Simulation summary

PBE+U run on orthorhombic Sb2Fe2Ga2O9 (space group #55) finished: ΔEf = -1.9 eV/atom
MACE-MPA-0 (machine-learned potential) run on hexagonal HgBiO2 (space group #194), under 3 GPa finished: V/N = 19 A^3/atom
DFT (PBEsol) run on monoclinic ordered In0.5Ga0.5N (space group #8) finished: unit-cell parameter a = 12.42 Å, b lattice parameter = 3.340 Å, c lattice constant = 7.943 Å, calculated density = 6.651 g/cm^3, ⟨dNN⟩ = 1.995 Å, β (conventional cell) = 105.0 °
MACE-MPA-0 (machine-learned potential) run on tetragonal ordered BaNb0.5Ta0.5O3 (space group #123) finished: stiffness matrix element C44 = 61.32 GPa, polycrystalline Poisson's ratio ν (Hill average) = 0.299, longitudinal wave speed cL in a polycrystal = 5.880 km/s, transverse acoustic velocity vT in polycrystalline form = 3.149 km/s, Debye temperature derived from elastic moduli = 432.1 K
PET-MAD-S 1.6 (machine-learned potential) run on InY6Li (space group P-6m2), on the lattice of CaY6Li finished: stiffness matrix element C44 = 12.16 GPa
HSE06@PBE run on ordered Sn0.5Ge0.5Se0.5Te0.5, atomically thin sheet, uniaxial strain of +1.6% parallel to the shortest primitive vector, no Poisson relaxation finished: calculated minimum direct energy gap = 1.030 eV
r2SCAN meta-GGA run on tetragonal SrPd2Ga2 (space group #139) finished: V/N = 20 A^3/atom
DFT (PBE) run on monoclinic La2Y3LuO9 (space group #8), -3% equibiaxial strain in (100) finished: unit-cell parameter a = 14.78 Å, b lattice parameter = 3.476 Å, c lattice constant = 8.538 Å, calculated density = 6.633 g/cm^3, ⟨dNN⟩ = 2.262 Å, minimum distance from La to its nearest neighbors = 2.287 Å
rigid-ion Morse (force field) run on CaMgO2 (space group P4/mmm) finished: V/N = 12 A^3/atom
DFT-LDA run on delafossite PdCoO2, +1% equibiaxial strain in (0001) (remark: doubtful) finished: density of states N(E) averaged over approximately EF ± 0.2 eV = 0.179 states/eV per atom, mean Fermi velocity ⟨vF⟩ = 4.691 10⁵ m/s
rev-vdW-DF2 run on WSnSe4 (space group P3m1) finished: V/N = 24 A^3/atom
r²SCAN+rVV10 run on orthorhombic lead(II) titanate (space group #38) finished: calculated minimum direct energy gap = 2.937 eV
LAK run on rhombohedral TaWC2 (space group #166) (remark: doubtful: it includes the strain energy of another functional's geometry) finished: ΔEf = -0.1 eV/atom
DFT (PBEsol) run on orthorhombic In6P5As (space group #21) finished: V/N = 26 A^3/atom
DFT (PBE) run on tetragonal silver tetrafluoroaurate (space group #140) finished: V/N = 16 A^3/atom; vs experiment: volume = 15.12 Å³/atom (diffraction)
HSE06 hybrid DFT run on Bi4Sb2Se9, sheet finished: E_vac − E_CBM = 4.8 eV
PET-MAD-S 1.6 (machine-learned potential) run on orthorhombic TiNbSi4 (space group #38) finished: VRH shear modulus G = 93.34 GPa, isotropic Young's modulus in the Voigt–Reuss–Hill (VRH) scheme = 228.9 GPa, polycrystalline Poisson's ratio ν (Hill average) = 0.226, longitudinal wave speed cL in a polycrystal = 7.360 km/s, transverse acoustic velocity vT in polycrystalline form = 4.379 km/s, Debye temperature derived from elastic moduli = 593.4 K
PET-OMat-S (machine-learned potential) run on rhombohedral Zn3InAlO6 (space group #160), -2% equibiaxial strain in (0001) finished: elastic strain energy = 7.674 meV/atom, average in-plane stress (tensile positive) = -5.316 GPa
revPBE run on Hf3SnO8 (space group P-43m) finished: calculated band gap = 4.1 eV
HSE06@PBE run on AlNbO4 (space group Cmmm), +2% biaxial strain in the (001) plane, other dimensions held finished: calculated band gap = 3.4 eV
rev-vdW-DF2 run on CdZnSSe (space group Amm2), on the lattice of PbZnSSe finished: calculated band gap = 0.0 eV; vs experiment: Cd0.5Zn0.5S0.5Se0.5 (wurtzite, P63mc): band gap = 2.45 eV (film, 300 K, optical transmission)
PET-OMat-S (machine-learned potential) run on Ca6BiSiN2 (space group Fm-3m) (remark: without LO-TO splitting) finished: highest phonon wavenumber at q = 0 (without LO–TO splitting) = 392 1/cm
r2SCAN meta-GGA run on rock-salt YN (space group Fm-3m), +1.6% biaxial strain in the (001) plane finished: calculated density = 5.687 g/cm^3, ⟨dNN⟩ = 2.428 Å, minimum distance from N to its nearest neighbors = 2.428 Å, longest center-to-vertex distance in the N coordination polyhedron = 2.487 Å, lattice strain Δd/d0 of the (001) planes = -0.805 %; vs experiment: unstrained YN (cubic, Fm-3m): density = 5.9 g/cm³ (theoretical (fully dense) density)
DFT (PBE) run on rhombohedral ordered CdSe0.5Te0.5 (space group #160) finished: bulk modulus B0 = 39 GPa